{"formula": "NbCr3C4", "sg": "C2/m", "case": "spins ferromagnetic", "xc": "PBE", "mean atomic volume [Å³/atom]": 9.4}
{"formula": "Bi2Se3", "case": "sheet", "xc": "PBEsol", "valence band maximum below the vacuum level [eV]": 5.62}
{"formula": "cubic SmS", "sg": "Fm3̄m, #225", "case": "under uniaxial strain of -1% in the [110] direction", "xc": "WC", "average DOS within approximately ±0.2 eV of the Fermi level [states/eV per atom]": 3.874, "mean magnitude of the group velocity on the Fermi surface [10⁵ m/s]": 0.542, "spin polarisation near the Fermi level [%]": 95.54, "largest local magnetic moment (spin contribution) [μ_B]": 5.626}
{"formula": "hexagonal MoWS₄", "sg": "P6̄m2, #187", "case": "-0.5% isotropic strain within the (0001) plane", "xc": "PBE+D3(BJ)", "total energy per atom referenced to zero strain [meV per atom]": 0.798, "average in-plane normal stress (+ tensile, − compressive) [GPa]": -1.487}
{"formula": "tetragonal Li₄AsH", "sg": "I4₁/a, #88", "xc": "PBEsol", "conduction-band effective mass [mₑ]": 0.30}
{"formula": "tetragonal CoF₂", "sg": "P4₂/mnm, #136", "case": "-4.5% biaxial strain in (001), no Poisson relaxation", "xc": "PBE", "total magnetic moment per atom [Bohr magnetons per atom]": 0.00}
{"formula": "orthorhombic GdFePt", "sg": "Imma, #74", "case": "-1.2% isotropic strain within the (001) plane", "xc": "PBE", "d_max from Gd to its first coordination shell [Å]": 3.320, "strain along the (001) plane normal [%]": 1.186}
{"formula": "Ba2LaRuO6", "sg": "C2/m", "xc": "vdW-DF-cx", "largest local magnetic moment (spin contribution) [μ_B]": 1.883, "relative energy vs. the P1̄ polymorph [meV per atom]": 0.01, "expt.": "ordered moment 1.96 μB (for Ru, give or take 0.1, by neutron diffraction)"}